Calculated properties

## orthorhombic LuAgAl (space group Pnma)
DFT (r2SCAN) results
E$_{form}$: -0.40 eV atom⁻¹

## YNiAs (space group P-62m)
DFT (r2SCAN) results
E$_{form}$: -1.00 eV atom⁻¹

## orthorhombic SnS (space group Cmc2$_{1}$)
r2SCAN+rVV10 results
E$_{form}$: -0.52 eV atom⁻¹
experiment: SnS (Pnma): formation enthalpy = -100 kJ/mol (298 K)

## rhombohedral CsUF$_{6}$ (space group R$\bar{3}$)
DFT (r2SCAN) results
E$_{form}$: -3.73 eV atom⁻¹
experiment: formation enthalpy = -2739 kJ/mol (298.15 K, solution calorimetry)

## SmNi4In (space group F-43m)
DFT (r2SCAN) results
E$_{form}$: -0.33 eV atom⁻¹

## rhombohedral BaMnCl$_{6}$ (space group R$\bar{3}$)
DFT (PBE) results
E$_{form}$: -1.49 eV atom⁻¹

## BaCu2As2 (space group I4/mmm)
DFT (PBEsol) results
E$_{form}$: -0.54 eV atom⁻¹

## orthorhombic CuAlTeS (space group Pnma)
DFT (PBE) results
E$_{form}$: -0.52 eV atom⁻¹

## rhombohedral LiGe$_{3}$SbTe$_{5}$ (space group R3m)
r2SCAN+rVV10 results
E$_{form}$: -0.22 eV atom⁻¹

## monoclinic NaCuSiS$_{3}$ (space group P2$_{1}$)
r2SCAN+rVV10 results
E$_{form}$: -0.83 eV atom⁻¹

## orthorhombic ordered InSb$_{0.25}$As$_{0.75}$ (space group Pmn2$_{1}$)
r2SCAN+rVV10 results
E$_{form}$: -0.30 eV atom⁻¹

## monoclinic Ag$_{2}$S$_{4}$O$_{13}$ (space group C2)
r2SCAN+rVV10 results
E$_{form}$: -1.10 eV atom⁻¹

## tetragonal MoN (space group I4$_{1}$md)
DFT (r2SCAN) results
E$_{form}$: -0.44 eV atom⁻¹
experiment: MoN (phase not stated): formation enthalpy = -17 kcal/mol

## rhombohedral ZnNi$_{3}$O$_{6}$ (space group R3)
r2SCAN+U results
E$_{form}$: -1.03 eV atom⁻¹

## tetragonal Np$_{2}$Pd$_{2}$In (space group P4/mbm)
DFT (PBE) results
E$_{form}$: -0.21 eV atom⁻¹

## Ba3Fe4CrO12 (space group C2)
r2SCAN+U results
E$_{form}$: -2.25 eV atom⁻¹

## monoclinic Li$_{2}$Mn$_{3}$F$_{12}$ (space group C2)
DFT (PBE) results
E$_{form}$: -2.52 eV atom⁻¹

## hexagonal Ni$_{2}$CoSe$_{3}$ (space group P6$_{3}$/mcm)
r2SCAN+rVV10 results
E$_{form}$: -0.30 eV atom⁻¹

## trigonal Ba$_{3}$HgTa$_{2}$O$_{9}$ (space group P$\bar{3}$m1)
r2SCANh results
E$_{form}$: -2.90 eV atom⁻¹

## Lu4V3ReO14 (space group R-3m)
r2SCAN+U results
E$_{form}$: -3.06 eV atom⁻¹

## orthorhombic Y$_{3}$Os$_{8}$B$_{6}$ (space group Fmmm)
DFT (PBE) results
E$_{form}$: -0.37 eV atom⁻¹

## rhombohedral Y$_{2}$FeAl$_{3}$ (space group R$\bar{3}$m)
DFT (r2SCAN) results
E$_{form}$: -0.43 eV atom⁻¹

## hexagonal Hg$_{3}$AsSe$_{4}$Br (space group P6$_{3}$mc)
HSEsol results
E$_{form}$: -0.34 eV atom⁻¹

## Pb2HfO4 (space group P21/c)
DFT (PBE) results
E$_{form}$: -2.06 eV atom⁻¹

## Tl2Pt3Se4 (space group Cmmm)
r2SCAN+rVV10 results
E$_{form}$: -0.40 eV atom⁻¹

## Li2YSi (space group Cmcm)
DFT (PBE) results
E$_{form}$: -0.35 eV atom⁻¹

## orthorhombic CoVO$_{3}$ (space group Pnma)
r2SCAN+rVV10 results
E$_{form}$: -2.10 eV atom⁻¹

## trigonal Li$_{2}$VHO$_{2}$ (space group P$\bar{3}$m1)
DFT (r2SCAN) results
E$_{form}$: -1.85 eV atom⁻¹

## Cs2Mo6Te3S3 (space group P-62m)
r2SCAN+rVV10 results
E$_{form}$: -0.80 eV atom⁻¹

## tetragonal AuICl (space group I$\bar{4}$2d)
rev-vdW-DF2 results
E$_{form}$: -0.19 eV atom⁻¹

## Th2CF2 (space group R-3m)
r2SCAN+rVV10 results
E$_{form}$: -2.40 eV atom⁻¹

## orthorhombic Y$_{2}$Mg$_{3}$ZrSi$_{4}$ (space group Amm2)
DFT (r2SCAN) results
E$_{form}$: -0.58 eV atom⁻¹